r²SCAN gives tetragonal Ca7Ti6Al5 (P-4m2, No. 115) (remark: the magnetic order is undecided) a maximum on-site magnetic moment of 0.30 μ_B, a net magnetization of 0.00 T and a spin polarization ratio at the Fermi energy (absolute value) of 8 %.
r²SCAN gives Y3Ir7Si4 (C2/m) a volume per atom of 16.2 Å³/atom.
r2SCAN+rVV10 gives a (0001)-oriented surface of trigonal HgScIO6 (P312, No. 149) a VBM depth below vacuum (semi-local functional) of 7.64 eV and an EA (semi-local DFT) of 6.32 eV.
r²SCAN predicts that a neutral N vacancy in AlB12C6N10 (Amm2) (N-rich) has a defect formation enthalpy ΔH_f of 7.60 eV.
r²SCAN predicts that orthorhombic PdPtTl2 (Cmcm, No. 63) has a volume per atom of 20.1 Å³/atom.
an estimate of Ce³⁺'s light (PBEsol ΔSCF and a learned potential's force constants, scaled to measurement) gives BaSr2SiO5 (I4/mcm) an estimated photon energy of 5d → 4f emission from trivalent cerium of 2.58 eV.
In experiments on Ni3V2O8 (Cmce), the density is 4.86 g/cm³ (powder, X-ray density, X-ray and neutron diffraction). r2SCAN+U predicts that Ni3V2O8 (R-3m) has a theoretical density of 4.86 g/cm^3 and an energy relative to competing phases of 19 meV/atom.
r2SCAN+rVV10 predicts that tetragonal Ca4Mg5Rh2O4 (I4/mmm, No. 139) has a theoretical density of 3.92 g/cm^3, an energy relative to competing phases of 109 meV/atom, an energy of cohesion of 4.54 eV atom⁻¹ and a total DOS at the Fermi energy of 0.19 per eV per atom.
r²SCAN predicts that Gd2Ni2O7 (Fd-3m) (remark: the magnetic order is undecided) has a net spin moment of 0.00 μ_B/atom.
the study of doping limits (r2SCAN, against HSE06's band edges) predicts that 10H-silicon carbide (P3m1, No. 156) has an E_CBM − E_pin for n-type doping of -1.56 eV, a p-type pinning energy relative to the VBM of -0.66 eV and a minimum of the electron and hole doping limits of -1.56 eV.
r2SCAN+rVV10 gives orthorhombic Ba2PdSi3 (Pmm2, No. 25) a calculated energy gap of 0.00 eV.
r²SCAN gives Ir4Sb5Te3 (R3) a volume per atom of 22.3 Å³/atom.
HSE gives orthorhombic Ca3Sn2O7 (Cmc2_1, No. 36) a calculated minimum vertical gap between the valence and conduction bands of 4.48 eV and a calculated band gap with SOC of 4.45 eV.
r²SCAN predicts that orthorhombic CaYNiGa3 (Pmmn, No. 59) has an elastic shear modulus of 37 GPa and a Young's modulus of 93 GPa.
HSE gives trigonal cadmium chloride hydroxide (Cd(OH)Cl) (P-3m1, No. 164) a calculated minimum vertical gap between the valence and conduction bands of 3.46 eV.
r²SCAN gives a (101)-oriented surface of monoclinic Ba3AgTeO6F (P2_1/m, No. 11) a surface energy of 0.61 J/m^2.
r²SCAN predicts that monoclinic Lu2MgHfO6 (P2_1/c, No. 14) has an optical permittivity ε_opt of 4.05, a frequency of the softest optical mode at the Brillouin-zone center of 69 1/cm and an ω_max(Γ) with LO–TO splitting of 704 1/cm.
r2SCAN+rVV10 gives a (123)-oriented surface of tetragonal CdZnSn2N4 (I-4, No. 82) (remark: may be polar) a surface energy of 1.84 J/m^2.
a learned potential (on structures that it relaxed and DFT didn't) predicts that triclinic Ca9In2O12 (P1, No. 1) (ion: Ca, by: vacancy, directions: 1) has a diffusion barrier of calcium vacancies along the easiest route, computed with a machine-learning force field (MLFF) of 1.13 eV.
r²SCAN predicts that a (001)-oriented surface of orthorhombic BaIr3O6 (Cmcm, No. 63) (remark: on (001), nearest to Ba and O) has a r2SCAN final-state (FS) energy of H2 split into neighbouring adsorbates of 0.55 eV.
r2SCAN+rVV10 gives monoclinic La3AgSb2Te2 (Cc, No. 9) an elastic shear modulus of 33 GPa and a Young's modulus of 83 GPa.
r2SCAN+U gives TiBO3 (C2/c) (remark: the magnetic order is undecided) a maximum on-site magnetic moment of 0.75 μ_B, a net magnetization of 0.25 T and an energy change from FM to the most stable non-FM ordering of 0.0 meV per magnetic atom.
RPBE against the same mixture relaxed again gives orthorhombic lead hafnate (Pbam, No. 55) (compare: mixture) a ΔE_RPBE vs. competing-phase mixture of 21 meV/atom.
In the lab, NbSe3 (P21/m) shows a Young's modulus of 250 GPa (298 K, along chain axis, vibrating reed). r2SCAN+rVV10 predicts that NbSe3 (P21/m) has an elastic shear modulus of 27 GPa and a Young's modulus of 68 GPa.